First-principles data

Experiment gives unstrained RbFeCl3 (P63/mmc) an ordered moment of 2 μB (for Fe, 1.6 K, neutron powder diffraction). PBEsol gives RbFeCl₃ [#194] (-2% biaxial strain in the (0001) plane) a density of states within about 0.2 eV of the Fermi level of 1.044 states/eV per atom, a spin polarisation near the Fermi level of -100 %, a largest spin moment on one atom of 3.461 μB, an energy relative to the unstrained cell of 3.362 meV/atom and a mean in-plane stress, positive in tension of -0.934 GPa. PW91 predicts that CoPdSi₂ [#4] (-2.4% uniaxial strain along [100]) has a density of states within about 0.2 eV of the Fermi level of 0.420 states/eV per atom. PBEsol predicts that CoNi₂Cu₂ [#160] (-1.5% biaxial strain in the (0001) plane, other dimensions held) has a density of states within about 0.2 eV of the Fermi level of 0.923 states/eV per atom, a spin polarisation near the Fermi level of -51.46 %, a largest spin moment on one atom of 1.541 μB, an energy relative to the unstrained cell of 7.981 meV/atom and a mean in-plane stress, positive in tension of -8.203 GPa. LDA gives PtPdSi2 [Pmn21] (-1% biaxial strain in the (001) plane) a density of states within about 0.2 eV of the Fermi level of 0.232 states/eV per atom, an energy relative to the unstrained cell of 2.539 meV/atom and a mean in-plane stress, positive in tension of -2.820 GPa. PBEsol gives TiOF [#166] a density of states within about 0.2 eV of the Fermi level of 0.723 states/eV per atom, a spin polarisation near the Fermi level of 95.17 % and a largest spin moment on one atom of 0.904 μB. r2SCAN gives Si4CSn3 [Pm] (at 1 GPa) (remark: doubtful: the k-mesh, or the interpolation on it, may be too coarse) a density of states within about 0.2 eV of the Fermi level of 0.184 states/eV per atom. PW91 gives MoPt [#164] a density of states within about 0.2 eV of the Fermi level of 1.073 states/eV per atom. LDA predicts that Si₂GeC [#8] (+2% uniaxial strain along [010], other dimensions held) has a density of states within about 0.2 eV of the Fermi level of 0.116 states/eV per atom, an energy relative to the unstrained cell of 3.903 meV/atom and a uniaxial stress, positive in tension of 4.170 GPa. LAK predicts that Ni₂Ge [#194] (at 10 GPa) (remark: doubtful: the average over energy may be far from the value at the Fermi level itself, and can even change the other way) has a density of states within about 0.2 eV of the Fermi level of 0.549 states/eV per atom. optB86b-vdW gives AlCu [#221] (at 2 GPa) a density of states within about 0.2 eV of the Fermi level of 0.325 states/eV per atom. AM05 gives CoNiGeSi [Pmm2] (-1.2% biaxial strain in the (010) plane) a density of states within about 0.2 eV of the Fermi level of 0.503 states/eV per atom, a mean Fermi velocity of 3.215 10⁵ m/s, an energy relative to the unstrained cell of 2.512 meV/atom and a mean in-plane stress, positive in tension of -3.037 GPa. PBE gives Os₆Al₂C [#123] (on the lattice of Fe6Al2C) a density of states within about 0.2 eV of the Fermi level of 0.704 states/eV per atom. r2SCAN predicts that PtNi₃GeSi₃ [#6] (+1.5% uniaxial strain along [100]) has a density of states within about 0.2 eV of the Fermi level of 0.270 states/eV per atom. PBE gives Hf4TiCN4 [R3m] (-3% biaxial strain in the (10-10) plane) a density of states within about 0.2 eV of the Fermi level of 0.269 states/eV per atom, an energy relative to the unstrained cell of 34.90 meV/atom and a mean in-plane stress, positive in tension of -16.96 GPa. PBE predicts that TaNbCN [P4/mmm] has a density of states within about 0.2 eV of the Fermi level of 0.412 states/eV per atom and a mean Fermi velocity of 8.167 10⁵ m/s. In the lab, unstrained SrRuO3 (perovskite, Pnma) shows an ordered moment of 1.4 μB (for Ru, neutron diffraction). PBE gives tetragonal perovskite SrRuO₃ [#140] (+1.5% biaxial strain in the (001) plane) a density of states within about 0.2 eV of the Fermi level of 0.539 states/eV per atom, a spin polarisation near the Fermi level of -23.83 % and a largest spin moment on one atom of 1.130 μB. LDA predicts that TaV₂W₃ [#65] (+1.5% uniaxial strain along [100]) has a density of states within about 0.2 eV of the Fermi level of 0.751 states/eV per atom, an energy relative to the unstrained cell of 2.533 meV/atom and a uniaxial stress, positive in tension of 3.919 GPa. PBEsol predicts that Y₂Pd₂Pb [#127] (+1% uniaxial strain along [001], other dimensions held) (remark: doubtful) has a density of states within about 0.2 eV of the Fermi level of 0.561 states/eV per atom and an energy relative to the unstrained cell of 0.786 meV/atom. PW91 predicts that NiSe [#194] (on the lattice of NiS) has a density of states within about 0.2 eV of the Fermi level of 0.507 states/eV per atom, a mean Fermi velocity of 4.671 10⁵ m/s and a largest spin moment on one atom of 0.000 μB. revTPSS gives ordered Sn₀.₆₂₅Si₀.₃₇₅ [#1] a density of states within about 0.2 eV of the Fermi level of 0.223 states/eV per atom. PBEsol predicts that CoNiCuAl [P4mm] (on the lattice of PtNiCuAl) has a density of states within about 0.2 eV of the Fermi level of 0.984 states/eV per atom, a mean Fermi velocity of 2.346 10⁵ m/s, a spin polarisation near the Fermi level of -57.56 % and a largest spin moment on one atom of 1.613 μB. PBEsol predicts that TiMo₂ [#69] (+0.5% biaxial strain in the (010) plane) has a density of states within about 0.2 eV of the Fermi level of 1.045 states/eV per atom, a mean Fermi velocity of 4.617 10⁵ m/s, an energy relative to the unstrained cell of 0.647 meV/atom and a mean in-plane stress, positive in tension of 1.631 GPa. PBE predicts that ordered Cd₀.₅Zn₀.₅ [#227] has a density of states within about 0.2 eV of the Fermi level of 0.375 states/eV per atom and a mean Fermi velocity of 15.31 10⁵ m/s. vdW-DF2 predicts that MoVS₃Se [#156] (+1.5% uniaxial strain along [1-100], other dimensions held) has a density of states within about 0.2 eV of the Fermi level of 0.180 states/eV per atom, a spin polarisation near the Fermi level of -52.16 % and a largest spin moment on one atom of 0.942 μB. PBEsol predicts that cubic SrNbO₃ (-1% uniaxial strain along [001]) (remark: doubtful) has a density of states within about 0.2 eV of the Fermi level of 0.233 states/eV per atom. BLYP gives ZrSi₃C₂Ge₂ [#160] (at 16 GPa) a density of states within about 0.2 eV of the Fermi level of 0.332 states/eV per atom. vdW-DF-cx predicts that HfZrPt₆B [#99] has a density of states within about 0.2 eV of the Fermi level of 0.301 states/eV per atom. r2SCAN gives FeCoPt2 [Fm-3m] (remark: not the ground state) a density of states within about 0.2 eV of the Fermi level of 0.681 states/eV per atom, a mean Fermi velocity of 4.500 10⁵ m/s, a spin polarisation near the Fermi level of -63.21 % and a largest spin moment on one atom of 3.238 μB. RPBE gives anti-CdI2-type W₂C a density of states within about 0.2 eV of the Fermi level of 0.469 states/eV per atom and a mean Fermi velocity of 6.871 10⁵ m/s. PBE predicts that an atomically thin sheet of GeBiInTe₄ has a density of states within about 0.2 eV of the Fermi level of 0.295 states/eV per atom. LDA gives ordered Zr₀.₅Ti₀.₅TaSi [#38] (at 6 GPa) a density of states within about 0.2 eV of the Fermi level of 0.839 states/eV per atom. PBEsol gives TaWCo₃Cu [#160] (-0.5% biaxial strain in the (0001) plane) a density of states within about 0.2 eV of the Fermi level of 1.298 states/eV per atom.